Calculated properties

GGA-PBEsol gives MnFePtCo intermetallic in P4mm, No. 99 (-1.5% uniaxial strain along [001]) an electronic density of states near the Fermi level (within about 0.2 eV) of 0.759 states/eV per atom and a highest spin magnetic moment among all atomic sites of 3.408 μ_B.
non-SCC DFTB (tight binding) predicts that rutile-type SiO2 (-1.5% uniaxial strain along [100]) has an energy difference ΔE with respect to the unstrained lattice of 1.641 meV per atom and a stress along the uniaxial loading direction (positive for tension) of -4.635 GPa.
r²SCAN predicts that chalcopyrite CdGeAs2 in I-42d, No. 122 (-0.75% biaxial strain in the (001) plane) (remark: doubtful: differences from other cells or methods may come from unequal k-meshes, smearings or other settings; without LO-TO splitting) has a highest-frequency Γ mode without LO–TO splitting of 264 cm^-1. When CdGeAs2 (I-42d) is measured, the highest zone-centre phonon is 274 cm⁻¹ (at room temperature, by Raman scattering, on a slice of an ingot).
HSE06@PBE gives Ge5Si in Imm2, No. 44 a theoretical minimum direct band gap of 1.129 eV.